First-principles data

| Formula | Space group | Case | observed | Theory | Result |
|---|---|---|---|---|---|
| CsSbTe2 | R3m | sheared by +3.6% between the [0001] and [11-20] axes | - | LDA | m_e* 0.14 m₀ |
| Mn2Mo3Pt2Ni3 | P4/mmm | -1% biaxial strain in the (110) plane | - | PBEsol | strain perpendicular to the (110) plane 1.140 % |
| As2Co2Y | I4/mmm | - | - | LDA | average volume per atom 14.8 Å3/atom |
| C30H12O4 | P-1 | at 6 GPa | C30H12O4 (P-1) at ambient pressure: volume 9.64 Å³/atom (100 K, diffraction) | HSE06+D3 | average volume per atom 7.9 Å3/atom |